[rev-vdW-DF2] tellurobismuthite (bismuth(III) telluride): lattice constant a = 4.423 Å, lattice constant c = 31.160 Å [observed: a = 4.387, c = 30.498 Å (rhombohedral tetradymite, hexagonal setting, powder X-ray diffraction)]
[B3LYP] ilmenite-type nickel titanium oxide: lattice constant a = 5.062 Å, lattice constant c = 13.937 Å [observed: a = 5.05, c = 13.85 Å (E2_2)]
[DFT-HSE06] potassium iodide (Fm-3m): lattice constant a = 7.151 Å [observed: a = 7.066 Å (starting material, X-ray diffraction)]
[vdW-DF3-opt2] Ta₄AlC₃ MAX phase: lattice constant a = 3.125 Å, lattice constant c = 24.145 Å [observed: a = 3.108, c = 24.057 Å (polycrystal, XRD)]
[optB88-vdW] alpha-ThSi2-type lanthanum disilicide: lattice constant a = 4.365 Å, lattice constant c = 13.839 Å [observed: a = 4.3, c = 13.84 Å]
[vdW-DF2] BN (F-43m): lattice constant a = 3.658 Å [observed: a = 3.616 Å (cubic, 300 K)]
[optB88-vdW] rock-salt ThC (Fm-3m): lattice constant a = 5.356 Å [observed: a = 5.346 Å (fcc)]
[PBE+D3] beryllium aluminum silicate (P6/mcc): lattice constant a = 9.268 Å, lattice constant c = 9.237 Å [observed: a = 9.21, c = 9.17 Å (beryl)]